| Crystal | Space group | expt. | Theory | V/N [Å³ per atom] |
|---|---|---|---|---|
| trigonal Al2AgAu2Sr | P-3m1 | - | PBEsol | 20.7 |
| monoclinic Sn2Si7C3 | Cm | - | PBEsol | 16.3 |
| orthorhombic RuCr3Mn4 | Pmmm | - | SevenNet-l3i5 (machine-learned potential) | 12.0 |
| tetragonal Pb2SSe | I4_1/amd | - | r2SCAN+rVV10 | 27.6 |
| Ca2C2At | C2/c | - | r2SCAN | 23.4 |
| Bi2O2Se | C2/c | Bi2O2Se (I4/mmm): volume = 18.49 Å³/atom (diffraction) | r2SCAN | 20.2 |
| tetragonal AuY2Mg | P4/mmm | - | r2SCAN | 25.1 |
| Zr2VCN2 | Imm2 | - | MACE-MPA-0 (machine-learned potential) | 11.4 |
| trigonal Mg4SiGeO8 | P3m1 | - | rigid-ion Morse (force field) | 11.1 |
| tetragonal Ga2TeSe4 | I4/m | - | PBEsol+D3(BJ) | 23.9 |
| orthorhombic CoNdGe2 | Cmcm | - | r2SCAN | 18.4 |
| tetragonal Cu2YP2 | P4/nmm | - | PET-OMat-S (machine-learned potential) | 15.7 |
| orthorhombic Al4InAs3Sb2 | Imm2 | - | MACE-MPA-0 (machine-learned potential) | 27.0 |
| orthorhombic InNiCoSb | Pmma | - | vdW-DF-cx | 17.1 |
| orthorhombic Ag2GeS3 | Cmc2_1 | volume = 22.06 Å³/atom (diffraction) | r2SCAN | 22.3 |
| triclinic Si6CSn4Ge | P1 | - | r2SCAN | 22.5 |
| orthorhombic WNbTi8N10 | Cmmm | - | PET-OMAD-S (machine-learned potential) | 9.5 |
| monoclinic Cu4Y3Si2 | C2/m | - | PET-OMAD-S (machine-learned potential) | 17.9 |
| rhombohedral CrTi3N4 | R-3m | - | PET-OMat-S (machine-learned potential) | 9.4 |
| 1T-titanium(IV) selenide | - | volume = 21.60 Å³/atom (diffraction) | rev-vdW-DF2 | 21.4 |
| Ca4In3 | R-3 | - | r2SCAN | 29.5 |
| Ba2CaPbTi4O12 | Fmm2 | - | HSE06 | 12.5 |
| tetragonal Ti2HfSi2 | P4/mbm | - | PBEsol | 15.7 |
| monoclinic Ti2ZrHfS8 | C2/m | - | r2SCAN+D3(BJ) | 20.8 |